Calculated properties

diamond-cubic germanium (Fd-3m, No. 227) by revPBE → bulk modulus 56 GPa; vs experimental value: bulk modulus 75 GPa (diamond, 300 K)
barium pentatitanate (BaTi₅O₁₁) (P2₁/c, No. 14) by LDA → lattice constant a 7.438 Å, lattice constant b 13.880 Å, lattice constant c 9.786 Å, cell angle β 130.24 degrees
Ba3NiTa2O9 (P-3m1) by HSE06+D3 → lattice constant a 5.701 Å, lattice constant c 7.017 Å; vs experimental value: a = 5.755, c = 7.075 Å (diffraction)
strontium tetraborate (SrB₄O₇) (Pmn2₁, No. 31) by HSEsol → volume 8 Å³/atom; vs experimental value: volume 8.42 Å³/atom (diffraction)